Q: What does GGA-PBEsol give for the neutral point defect Hᵢ in Ba₄Se₂IBr (P2/m) (32-atom supercell, referenced to the pure elements)?
A: The formation energy is -0.41 eV.

Measurements on bulk Al2Ru (Fddd) find a band gap of 0.3 eV (polycrystal, 95% dense, Arrhenius fit of resistivity above 500 K).
Q: What does DFT-LDA give for the (101) face of Al₂Ru (I4/mmm) (14.6-Å-thick slab)?
A: The calculated band gap is 0.00 eV.